{"formula": "(11-20) NbW2CN2 surface", "sg": "#187", "case": "film thickness 8.7 Å", "xc": "PET-MAD-S 1.6 (machine-learned potential)", "surface energy [J/m^2]": 3.05}
{"formula": "(110) LaAg2 surface", "sg": "#74", "case": "film thickness 8.0 Å", "xc": "r²SCAN+SOC", "electronic density of states near the Fermi level (within about 0.2 eV) [states/eV per atom]": 0.836}
{"formula": "Mg2AgZn", "sg": "Fm-3m", "case": "Cd substituting for Ag, 1 in 8", "xc": "DFT (PBEsol)", "electronic density of states near the Fermi level (within about 0.4 eV) [states/eV per atom]": 0.307}
{"formula": "(010) PtNiGe2 surface", "sg": "#31", "case": "film thickness 16.7 Å", "xc": "RPBE", "electronic density of states near the Fermi level (within about 0.2 eV) [states/eV per atom]": 0.414}
{"formula": "(100) LuNi2B2C surface", "sg": "#139", "case": "film thickness 3.4 Å", "xc": "DFT (PBEsol)", "mean nearest-neighbor separation [angstrom]": 1.794, "z_max − z_min of the slab's atomic positions [angstrom]": 2.043, "shortest nearest-neighbor distance [angstrom]": 1.477}
{"formula": "Ru3IrNi2Al6", "sg": "#99", "case": "neutral Al-site vacancy (next to 6 Al, 2 Ir, 2 Ni and 4 Ru), 24 atoms per supercell, pure elements as reference", "xc": "PET-OMat-S (machine-learned potential)", "E_f [eV]": 3.53}
{"formula": "Ba2HfZrO6", "sg": "P4/mmm", "case": "N substituting for O (next to 2 Hf), 1 in 18", "xc": "SevenNet-0 (machine-learned potential)", "substitutional energy [eV]": 5.15}
{"formula": "AlIn3P4", "sg": "P-43m", "xc": "DFT (PBE)", "E_mix (ref. AlP and InP, both F-43m) [meV per atom]": 10.90}
{"formula": "CrP", "case": "slab model of the (001) surface, ca. 9 Å thick, outermost phosphorus exchanged for arsenic", "xc": "DFT (PBE)", "remark": "doubtful", "electronic density of states near the Fermi level (within about 0.2 eV) [states/eV per atom]": 0.741, "spin polarization near the Fermi level [%]": -7.31, "max. atomic spin moment ms [Bohr magnetons]": 1.652}
{"formula": "spinel CdGa2O4", "sg": "Fd-3m", "xc": "DFT (PBE)", "formation energy per atom [eV/atom]": -1.62, "experiment": "formation enthalpy -1355 kJ/mol (298 K)"}
{"formula": "calcite CaCO3", "case": "neutral O-site vacancy, periodic cell with 40 atoms", "xc": "HSE06@PBE", "theoretical largest spacing between adjacent energy levels near the Fermi level [eV]": 4.886, "theoretical occupied-unoccupied gap [eV]": 4.886}
{"formula": "(110) L10 NiFe surface", "sg": "#123", "case": "film thickness 5.2 Å", "xc": "DFT (PBE)", "electron work function [eV]": 4.49}
{"formula": "alpha-GeS", "xc": "GLLB-SC", "theoretical band gap Eg [eV]": 1.88, "experiment": "band gap 1.6 eV"}
{"formula": "SrSn4", "sg": "#63", "xc": "DFT (PBEsol)", "average volume per atom [Å3/atom]": 27.8, "experiment": "volume 28.32 Å³/atom (293 K, diffraction)"}
{"formula": "GeSi2N4", "sg": "#6", "xc": "PBE0@PBE", "theoretical largest spacing between adjacent energy levels near the Fermi level [eV]": 5.782, "theoretical occupied-unoccupied gap [eV]": 5.782}
{"formula": "Al4TeSeS2", "case": "two-dimensional crystal", "xc": "SCAN", "theoretical band gap Eg [eV]": 1.72}
{"formula": "(11-20) MgCdZn3S5 surface", "sg": "#160", "case": "film thickness 3.8 Å", "xc": "PET-OMat-S (machine-learned potential)", "surface energy [J/m^2]": 0.31}
{"formula": "Nb3V", "sg": "#225", "xc": "DFT (PBE)", "electronic density of states near the Fermi level (within about 0.4 eV) [states/eV per atom]": 1.496, "ω_max(Γ) of the simulation cell [cm⁻¹]": 223.1, "direction-averaged Drude plasma frequency [eV]": 7.890, "orientation-averaged ρλ product [10⁻¹⁶ Ω m²]": 4.255, "alloy formation energy referenced to the Im-3m phases of vanadium and niobium [meV per atom]": 47.34}
{"formula": "Fe3CoPdNi", "sg": "Amm2", "case": "(010) surface, 3.6 Å film", "xc": "DFT (r2SCAN)", "electronic density of states near the Fermi level (within about 0.2 eV) [states/eV per atom]": 0.732, "spin polarization near the Fermi level [%]": -59.47, "max. atomic spin moment ms [Bohr magnetons]": 3.174}
{"formula": "NbMo3S5Se3", "sg": "P3m1", "xc": "SCAN", "electronic density of states near the Fermi level (within about 0.4 eV) [states/eV per atom]": 0.193}
{"formula": "In2CS", "sg": "#160", "case": "neutral O interstitial defect, 28 atoms per supercell, pure elements as reference", "xc": "SevenNet-0+D3(BJ) (machine-learned potential)", "E_f [eV]": -1.82}
{"formula": "CdZn3S3Se", "sg": "#8", "xc": "Stillinger-Weber (force field)", "average volume per atom [Å3/atom]": 21.8}
{"formula": "Ga5AlP3Sb3", "sg": "P3m1", "case": "neutral Sb-on-P antisite (site 3 of 3), 36-atom cell, from the pure elements", "xc": "DFT (PBE)", "remark": "doubtful", "E_f [eV]": 0.39}
{"formula": "PdAs2", "sg": "#139", "case": "two-dimensional crystal, 2-layer stack", "xc": "PBE+D3(BJ)", "electron work function [eV]": 4.47}